SnPbSSe [Pm], ε_[010] = -2.25%, uniaxial
functional: B3PW91
computed VBM–CBM gap: 1.38 eV

Li4Cl3Br [Cmmm]
functional: LDA
electron effective mass: 0.44 m_0

ordered Ta0.5Nb0.5As0.25P0.75 [C2], ε_[100] = +1%, uniaxial
functional: PET-OMat-S (machine-learned potential)
E_strain: 1.845 meV/atom
uniaxial stress σ (positive in tension): 3.488 GPa

InGaAs2 [P3m1]
functional: PET-OMAD-S (machine-learned potential)
elastic stiffness constant C44: 25.16 GPa
Hill-averaged Poisson ratio: 0.285
HV (empirical estimate): 4.399 GPa
longitudinal sound speed in the polycrystalline material: 4.221 km s⁻¹
vt (polycrystal): 2.314 km s⁻¹
elastic Debye temperature θD: 260.9 K

MoAg [Cmmm], ε_[001] = -1%, uniaxial
functional: PBEsol
remark: doubtful
average band velocity magnitude at EF: 5.100 10⁵ m/s

CaF2-type cobalt disilicide
functional: vdW-DF
DOS within ~0.2 eV of EF: 0.384 states/eV per atom
average band velocity magnitude at EF: 6.962 10⁵ m/s

ordered In0.5Ga0.5N [Pmc21], [010] axis strained by +1.5%, remaining dimensions unchanged
functional: PET-MAD-S 1.6 (machine-learned potential)
remark: without LO-TO splitting
ω_max(Γ): 646 1/cm

manganese dioxide (MnO2) [P42nm], ε_[110] = -0.5%, uniaxial
functional: PBE0
largest atomic spin magnetic moment: 2.533 Bohr magnetons
expt.: unstrained MnO2 (rutile, P42/mnm): ordered moment = 2.34 μB (for Mn, neutron scattering)

CdGa2As2 [Cmmm]
functional: PBE
DOS within ~0.2 eV of EF: 0.374 states/eV per atom

ordered Ta0.5Nb0.5N [Imm2], Imm2-ordered, unlike-pair fraction 58%
functional: PBE
DOS within ~0.4 eV of EF: 0.092 states/eV per atom

ordered Al0.5In1.5O3 [R-3]
functional: LAK
electron effective mass: 0.25 m_0

Nb2ZrO6 [Immm]
functional: PBE
DOS within ~0.2 eV of EF: 1.018 states/eV per atom

Ti2TaNbO8 [C2/m]
functional: PBE+U
net magnetic moment μ: 0.07 μB per atom

BAlPSb [P3m1]
functional: MACE-MPA-0 (machine-learned potential)
cell volume per atom: 17.7 Å³/atom

bcc Fe [Im-3m]
functional: PBE
lattice parameter a: 2.837 angstrom
theoretical density: 8.126 g/cc
⟨dNN⟩: 2.457 angstrom
expt.: a = 2.932 Å (bcc, high-temperature, above 1394 C), density = 7.86 g/cm³ (pure)

NbMo [Cmmm]
functional: r2SCAN
DOS within ~0.2 eV of EF: 0.572 states/eV per atom
average band velocity magnitude at EF: 8.260 10⁵ m/s